Calculated properties

compound	space group	case	method	remark	result	measured
Sn2Ge5Si5	Pm	-	GGA-PBEsol	-	V/N 23.4 Å^3/atom	-
Ca6CoO12PdTi2	R32	-	LDA	-	computed electronic band gap 0.00 eV	-
YAlBN3	P3m1	-	mBJ	-	computed minimum vertical band gap 3.063 eV	-
silver rhenium molybdenum oxide Ag2ReMoO6	R-3	-	GGA-PBE	-	E_f -1.18 eV per atom	-
GeMn3Ni3P2	P-6	-	SevenNet-l3i5 (machine-learned potential)	without LO-TO splitting	highest phonon wavenumber at q = 0 (without LO–TO splitting) 405 cm^-1	-
tantalum titanium silicide TaTiSi2	Cmmm	-	GGA-PBEsol	doubtful	average DOS within approximately ±0.2 eV of the Fermi level 0.545 states/eV per atom	-
AgGaSTe	Fmmm	under 1 GPa	r²SCAN	-	average DOS within approximately ±0.2 eV of the Fermi level 0.512 states/eV per atom	-
Ga2SSe	-	sheet, ε_biax = -0.5% in plane	GGA-PBE	-	E_strained − E_unstrained 0.503 meV/atom; average in-plane stress (tensile positive) -0.475 N/m	-
lithium lanthanum cadmium antimonide LiLaCdSb2	Pmmm	-	GGA-PBEsol	without LO-TO splitting	highest phonon wavenumber at q = 0 (without LO–TO splitting) 355 cm^-1	-
gallium indium antimonide GaInSb2	C2/m	-	SevenNet-0 (machine-learned potential)	-	G_VRH 13.07 GPa; Young's modulus (Voigt–Reuss–Hill average) 35.29 GPa; Poisson's ratio (Voigt–Reuss–Hill average) 0.350; longitudinal acoustic velocity (polycrystalline average) 2.894 km s⁻¹; polycrystalline transverse sound velocity 1.390 km s⁻¹; elastic Debye temperature θD 156.5 K	-
cesium bismuth niobium iodide Cs4BiNbI12	R-3m	-	GGA-PBE	doubtful	average electron effective mass 2.14 mₑ	-
hafnium zirconium oxide HfZrO4	Pc	-	PET-OMAD-S (machine-learned potential)	-	V/N 11.1 Å^3/atom	-
scandium indium nitride Sc3InN4	Pm-3m	-0.8% equibiaxial strain in (001)	GGA-PBE	doubtful	static dielectric constant 68.8	-
scandium gallium nitride ScGaN2	P2/m	at the lattice parameters of ScInN2	GGA-PBEsol	-	computed minimum vertical band gap 1.224 eV	-
chalcopyrite CuGaSe2	-	-	WC	-	V/N 22.3 Å^3/atom	volume 21.76 Å³/atom (293 K, diffraction)
Li2BiNbO6	Amm2	-	GGA-PBEsol	-	ρ 4.599 g/cc; mean distance to the closest neighbouring atom 1.926 Å; lattice parameter a 5.833 Å; lattice constant b 6.688 Å; unit-cell edge length c 7.622 Å; Bi-site bond length averaged over the 5 nearest neighbours 2.081 Å	-